Computed values

distorted inverse spinel lithium copper vanadate by MACE-MPA-0 (machine-learned potential) → V/N 10.8 Å³/atom; vs experiment: volume 10.29 Å³/atom (diffraction)